Simulation summary

| formula | symmetry | case | functional | remark | result | experiment |
|---|---|---|---|---|---|---|
| hP12-tungsten diboride | - | - | SCAN | - | volume 9.0 Å³ per atom | volume = 8.91 Å³/atom (diffraction) |
| tin tetrafluoride | I4/mmm | - | vdW-DF2 | - | formation energy -2.49 eV per atom | formation enthalpy = -1188 kJ/mol (298.15 K) |
| lithium gallium oxide | Pna2₁ | based on the r2SCAN crystal structure | HSE06 | on the structure from r²SCAN, of the electrons alone, at long wavelengths | refractive index 1.73; birefringence 0.0280 | refractive index = 1.7351 (single crystal, at 580 nm, least principal value) |
| mercury(II) sulfate | Pmn2₁ | - | BEEF-vdW | - | formation energy -0.94 eV per atom | formation enthalpy = -166.6 kcal/mol (291 K) |
| Na₂In₂GeS₆ | Cc | - | B3LYP | - | volume 27.3 Å³ per atom | volume = 25.07 Å³/atom (293 K, diffraction) |
| B1 lanthanum monosulphide | - | - | PBE | - | TO phonon at Γ 252 cm⁻¹ | - |
| chalcopyrite silver gallium diselenide | I4̄2d | - | optB88-vdW | - | volume 25.6 Å³ per atom | volume = 24.26 Å³/atom (diffraction) |
| V2AlC MAX phase | P63/mmc | - | r²SCAN | - | formation energy -0.59 eV per atom | formation enthalpy = -188 kJ/mol (give or take 0.037, at 298 K, from a reaction's equilibrium temperature) |
| Dy3Ga5O12 | Ia-3d | on the r2SCAN+D4 structure | r²SCAN | of the electrons alone, at long wavelengths | refractive index 1.96; birefringence 0.000 | - |
| CoGa₃ | P4₂/mnm | - | r2SCAN+D4 | - | lattice constant a 6.156 Å; lattice constant c 6.364 Å | a = 6.26, c = 6.48 Å (CoGa3 type, tP16) |
| cubic niobium mononitride | - | - | r2SCAN-L | - | formation energy -1.06 eV per atom | NbN (phase not stated): formation enthalpy = -59 kcal/mol, or -1.28 eV/atom (298 K) |
| double perovskite Cs2NaFeCl6 | Fm-3m | - | BLYP | without LO-TO splitting | highest zone-center phonon frequency 250 cm⁻¹ | highest zone-centre phonon = 299.7 cm⁻¹ (single crystal, 110 K, polarised Raman scattering) |
| spinel zinc gallium oxide | Fd3̄m | - | BLYP | without LO-TO splitting | highest zone-center phonon frequency 644 cm⁻¹ | highest zone-centre phonon = 714 cm⁻¹ (Raman) |
| α-cadmium(II) sulfate | Pmn2₁ | - | rev-vdW-DF2 | - | volume 12.3 Å³ per atom | volume = 12.12 Å³/atom (diffraction) |
| β1-trinickel silicide | - | - | HSE06 | - | isotropic shear modulus 109 GPa; isotropic Young's modulus 284 GPa; isotropic Poisson's ratio 0.299; elastic constant C11 318 GPa; elastic constant C12 194 GPa; elastic constant C13 194 GPa | Young's modulus = 139.3 GPa |
| LiI | Fm-3m | - | r2SCAN+rVV10, Reuss's bound at 300 K | - | bulk modulus 19 GPa | bulk modulus = 17.2 GPa (rocksalt, 298 K, isothermal, from compiled compressibilities) |
| Cs₂Sb | Pnma | geometry from r2SCAN plus rVV10 nonlocal correlation | HLE17 | - | calculated band gap 0.89 eV | - |
| Ag | Fm-3m | - | HSE06 | - | isotropic shear modulus 26.1 GPa; isotropic Young's modulus 71.2 GPa; isotropic Poisson's ratio 0.363; elastic constant C11 105 GPa; elastic constant C12 77.4 GPa; elastic constant C13 77.4 GPa | shear modulus = 28 GPa (fcc), Young's modulus = 82.7 GPa (isotropic), Poisson's ratio = 0.379 (polycrystal, drawn rod, static lateral contraction), C11 = 122.2 GPa (single crystal), C12 = 90 GPa (fcc, single crystal) |
| Bi₃O₄Cl | C2/c | - | r²SCAN | - | calculated least direct gap 3.05 eV | - |
| zinc-blende gallium(III) arsenide | F4̄3m | - | HSE06+D3 | - | highest phonon at Γ with LO-TO splitting 303 cm⁻¹; LO phonon at Γ 303 cm⁻¹ | zone-centre LO phonon = 35.4 meV (zincblende) |
| Na2Be4(B2O5)(BO3)2 | P1 | - | r2SCAN+rVV10 | - | volume 9.4 Å³ per atom | - |
| crednerite CuMnO₂ | - | - | PBE+D3 | - | bulk modulus 117 GPa | bulk modulus = 116 GPa (monoclinic distorted delafossite, powder, synchrotron XRD in diamond anvil cell) |
| Pb₂MnO₄ | P4̄2₁c | - | PBE | - | volume 15.8 Å³ per atom | volume = 14.98 Å³/atom (diffraction) |
| alpha-chromic oxide | - | - | PBE+U | - | static dielectric constant 11.5 | static permittivity = 13.3 |